{"formula": "chalcopyrite copper aluminum diselenide", "xc": "r²SCAN", "density [g/cm³]": 4.77, "energy above competing phases [meV/atom]": -37, "cohesive energy [eV/atom]": 3.89, "measured": "density = 4.7 g/cm³ (chalcopyrite)"}
{"formula": "β-manganese dioxide", "sg": "#136", "xc": "r2SCAN+U", "largest atomic moment [μB]": 2.52, "magnetisation [T]": 0.00, "lead of parallel spins over the best other order [meV per magnetic atom]": -31.3, "measured": "ordered moment = 2.34 μB (rutile, for Mn, neutron scattering)"}
{"formula": "Li₄Hg₂O₃", "sg": "#12", "case": "(11-1) surface", "xc": "r²SCAN", "surface energy [J/m2]": 0.40}
{"formula": "MnMoO(PO₄)", "sg": "#15", "xc": "r²SCAN", "density [g/cm³]": 4.49, "energy above competing phases [meV/atom]": 88, "cohesive energy [eV/atom]": 5.43}
{"formula": "barium hexaboride (BaB₆)", "sg": "#221", "case": "(110) surface", "xc": "r²SCAN", "surface energy [J/m2]": 2.27}
{"formula": "VAs₂O₄", "sg": "#135", "xc": "r2SCAN+U", "density [g/cm³]": 4.36, "energy above competing phases [meV/atom]": 77}
{"formula": "NiWSiO₆", "sg": "#4", "xc": "r2SCAN+U", "formation energy [eV/atom]": -2.29}
{"formula": "Hf₂Mn₄Zn₃C₃", "sg": "#15", "xc": "r²SCAN", "net magnetic moment [μB/atom]": 0.00}
{"formula": "Ni4PdPt", "sg": "Amm2", "case": "(115) surface", "xc": "r²SCAN", "surface energy [J/m2]": 1.92}
{"formula": "trirutile zinc antimonate", "xc": "r²SCAN", "formation energy [eV/atom]": -1.60}
{"formula": "Ca₃ZnCoO₆", "sg": "#15", "xc": "r2SCAN+U", "largest atomic moment [μB]": 2.29, "magnetisation [T]": 0.00, "lead of parallel spins over the best other order [meV per magnetic atom]": -2}
{"formula": "Li₂Ti₂NbN₅", "sg": "#15", "case": "spin-paired calculation", "xc": "r²SCAN", "density [g/cm³]": 3.98, "cohesive energy [eV/atom]": 5.69}
{"formula": "ruthenium trioxide (RuO₃)", "sg": "#167", "xc": "r²SCAN", "formation energy [eV/atom]": -0.77}
{"formula": "lithium iron nitride (Li₃FeN₂)", "sg": "#206", "xc": "HSE", "computed least direct gap [eV]": 2.67, "density [g/cm³]": 3.19, "energy above competing phases [meV/atom]": -106}
{"formula": "NaAgSc2Se4", "sg": "R-3m", "case": "(0001) surface", "xc": "r²SCAN", "remark": "may be polar", "surface energy [J/m2]": 1.05}
{"formula": "Ge₂Sb₂Te₂Se₃", "sg": "#156", "xc": "vdW-DF3-opt2", "formation energy [eV/atom]": -0.18}
{"formula": "lead scandium antimonate (Pb₂ScSbO₆)", "sg": "#146", "xc": "r²SCAN", "density [g/cm³]": 8.36, "cohesive energy [eV/atom]": 4.98}
{"formula": "Y2GaP3", "sg": "Imm2", "xc": "r2SCAN+rVV10", "net magnetic moment [μB/atom]": 0.00}
{"formula": "ZnWSiN₄", "sg": "#148", "xc": "r²SCAN", "net magnetic moment [μB/atom]": 0.00}
{"formula": "AlSiAsTe", "sg": "F-43m", "case": "(111) surface", "xc": "r²SCAN", "remark": "may be polar", "surface energy [J/m2]": 0.25}
{"formula": "strontium iodide (SrI₂)", "sg": "#225", "case": "(331) surface", "xc": "r²SCAN", "surface energy [J/m2]": 0.16}
{"formula": "Ba2Ni17", "sg": "R-3m", "case": "(11-23) surface", "xc": "r²SCAN", "surface energy [J/m2]": 1.40}
{"formula": "NH₄Cu₂F₅·NH₃", "sg": "#9", "xc": "r2SCAN+rVV10", "density [g/cm³]": 2.97, "energy above competing phases [meV/atom]": 78, "cohesive energy [eV/atom]": 3.54}
{"formula": "bismuth oxide (Bi₂O₃)", "sg": "#15", "xc": "r²SCAN", "volume [Å³/atom]": 15.9, "measured": "Bi2O3 (P-421c): volume = 16.88 Å³/atom (diffraction)"}